DFT results

GFN1-xTB (tight binding) run on orthorhombic PbGe7 [Pmm2] (remark: without LO-TO splitting) finished: highest zone-center phonon frequency = 224 cm⁻¹
PET-OMAD-S (machine-learned potential) run on fluorite-type cobalt disilicide, -0.75% (111) biaxial strain (remark: without LO-TO splitting) finished: highest zone-center phonon frequency = 346 cm⁻¹
GFN1-xTB (tight binding) run on monoclinic ordered AlP0.6As0.4 [Cm] (remark: without LO-TO splitting) finished: highest zone-center phonon frequency = 403 cm⁻¹
MACE-MPA-0 (machine-learned potential) run on t-zirconia, uniaxial [001] strain of +1.2% (remark: without LO-TO splitting) finished: highest zone-center phonon frequency = 599 cm⁻¹ [experimental value: unstrained ZrO2 (tetragonal, P42/nmc): highest zone-centre phonon = 648 cm⁻¹ (powder, Raman spectroscopy)]
revPBE+D3(BJ) run on wurtzite AlSb [P63mc], -1.5% uniaxial strain along [0001] (remark: without LO-TO splitting) finished: highest zone-center phonon frequency = 341 cm⁻¹ [experimental value: unstrained AlSb (F-43m): highest zone-centre phonon = 319 cm⁻¹ (infrared reststrahlen reflectivity)]
DFT-r2SCAN run on Nb3Si [Pm-3m] (remark: without LO-TO splitting) finished: highest zone-center phonon frequency = 292 cm⁻¹
DFT-PBE run on orthorhombic ordered In0.5Al0.5N [Pmn21], at a pressure of 4.5 GPa (remark: without LO-TO splitting) finished: highest zone-center phonon frequency = 732 cm⁻¹
PET-OMat-S (machine-learned potential) run on tetragonal Ni2CoFe2 [I4mm] (remark: without LO-TO splitting) finished: highest zone-center phonon frequency = 245 cm⁻¹